C6H16Br6N4O4Re (P-1): calculated and measured properties

Volume
- calculated, r²SCAN+rVV10: 12.6 Å³/atom
- experiment: 13.01 Å³/atom (120 K, diffraction)